DFT results

When PtS2 (P-3m1) is measured, the highest zone-centre phonon is 343 cm⁻¹ (film, Raman). According to r2SCAN+rVV10, harmonic, 1T-platinum disulfide (remark: without LO-TO splitting) has a highest optical phonon frequency at Γ of 344 1/cm.
Experimentally, MgSiO3 (R-3) has a C33 of 368 GPa (single crystal, Brillouin spectroscopy at room conditions), a C44 of 106 GPa (ilmenite structure, 298 K) and a C66 of 152 GPa (ilmenite, single crystal). According to HSEsol, akimotoite (magnesium metasilicate) has an elastic constant C33 of 383 GPa, an elastic constant C44 of 112 GPa and an elastic constant C66 of 160 GPa.
Measurements on NiSi (Pnma) find a = 5.173, b = 3.338, c = 5.605 Å (diffraction, on the paper's own axes). According to PBE+D3, MnP-type NiSi in Pnma has an a of 5.104 angstrom, a unit-cell edge length b of 3.349 angstrom and a length of lattice vector c of 5.522 angstrom.
In the lab, Na2Ta4O11 (R-3c) shows a band gap of 4.1 eV (powder, UV-vis diffuse reflectance). At the HSE06, corrected for spin-orbit coupling level, natrotantite (Na2Ta4O11) shows a calculated energy gap of 4.93 eV.
At the DFT (PBEsol) level, TeI4 in I41/amd shows a V/N of 41.1 Å³ per atom.
Measurements on RbTiO(PO4) (Pna21) find an optical gap of 3.35 eV (along b, polarized transmission). At the vdW-DF3-opt2 level, orthorhombic rubidium titanyl phosphate in Pna21 shows a calculated energy gap of 3.14 eV.
In experiments on CuMnO2 (C2/m), the volume is 11.38 Å³/atom (diffraction). At the PBE+U level, crednerite CuMnO2 shows a V/N of 12.2 Å³ per atom.
At the HSE06 hybrid DFT level, monoclinic Pb2Nb2O3(SeO3)4 in C2/c shows a calculated E_g (direct) of 4.04 eV.
Measurements on HoRh2 (Fd-3m) find a volume of 17.06 Å³/atom (diffraction). At the MS2 level, cubic HoRh2 in Fd-3m shows a V/N of 17.1 Å³ per atom.
In experiments on KEuPSe4 (P21/m), the volume is 29.30 Å³/atom (173 K, diffraction). According to revPBE+D3, monoclinic KEuPSe4 in P21/m has a V/N of 27.4 Å³ per atom.
At the HSE06+D3 level, γ-nickel orthosilicate (remark: D3 may have made this false; in its own antiferromagnetic order) shows a magnetic moment of 0.00 μ_B/atom.
At the optB86b-vdW level, NiTa2O6 in P42/mnm (remark: in its own antiferromagnetic order) shows a magnetic moment of 0.00 μ_B/atom.
Measurements on GdSi (Pnma) find a volume of 22.12 Å³/atom (diffraction). According to rev-vdW-DF2, GdSi in Pnma has a V/N of 22.1 Å³ per atom.
Measurements on YTaO4 (P2/c) find an optical gap of 5.1 eV (at an unstated temperature, from absorption and luminescence, on a powder). According to PBE0, M'-yttrium tantalate (structure relaxed at the r²SCAN level) has a calculated energy gap of 6.48 eV.
As measured, NdPO4 (P21/c) has a refractive index of 1.86 (monazite, at 589 nm, greatest principal value, natural mineral). According to HSE06+D3, monoclinic neodymium phosphate in P21/c (remark: of the electrons alone, at long wavelengths) has an optical index n of 1.79 and a birefringence Δn of 0.0627.
In the lab, RuO2 (P42/mnm) shows a formation enthalpy of -72.8 kcal/mol, or -1.05 eV/atom (298 K). According to DFT (PBEsol), RuO2 in P42/mnm has a heat of formation of -1.11 eV/atom.
As measured, KBr (Fm-3m) has a volume of 35.69 Å³/atom (diffraction). At the BLYP level, rock salt potassium bromide in Fm-3m shows a V/N of 39.6 Å³ per atom.
According to r2SCAN+D4, brownmillerite dicalcium ferrite has an orientation-averaged shear modulus G of 58.9 GPa, a polycrystalline Young's modulus E of 155 GPa, an isotropic Poisson's ratio of 0.315, an elastic constant C11 of 211 GPa, an elastic constant C12 of 96.6 GPa and an elastic constant C13 of 98.3 GPa.
As measured, Ba2SiO4 (Pnma) has a volume of 15.84 Å³/atom (diffraction). According to HSE06 hybrid DFT, β-K2SO4-type barium orthosilicate has a V/N of 16.0 Å³ per atom.
As measured, ZrSi (Pnma) has a volume of 17.41 Å³/atom (diffraction). According to PET-MAD (a learned potential that was trained on r2SCAN), at its own relaxed structure and not DFT's, FeB-type zirconium monosilicide has a V/N of 17.7 Å³ per atom.
Experimentally, BiOCl (P4/nmm) has a = 3.891, c = 7.369 Å (tetragonal). At the DFT-LDA level, bismoclite (bismuth oxychloride) shows an a of 3.851 angstrom and a length of lattice vector c of 7.169 angstrom.
Experimentally, Li2GeO3 (Cmc21) has a static permittivity of 9.5. According to BLYP, orthorhombic lithium metagermanate in Cmc21 has a static dielectric constant κ of 7.2.
At the revPBE level, red bronze KMo3O9 in C2/m shows an a of 16.418 angstrom, a unit-cell edge length b of 7.694 angstrom, a length of lattice vector c of 6.553 angstrom and an angle between the a and c axes of 92.65 °.
Experiment gives NbNi3 (Pmmn) a formation enthalpy of -130 kJ/mol, or -0.33 eV per atom (give or take 0.049, by calorimetry). At the revPBE level, D0a NbNi3 shows a heat of formation of -0.30 eV/atom.